First-principles data

β-V₂O₅ (P2₁/m, #11), -1.2% axial strain in the [100] direction by r²SCAN+D3(BJ) -> volume per atom 11 Å3/atom [experiment: unstrained V2O5 (Pmmn): volume 12.91 Å³/atom (diffraction)]
FrRb₂Ag₃As₂ (R3̄m, #166) by DFT-r2SCAN -> volume per atom 31 Å3/atom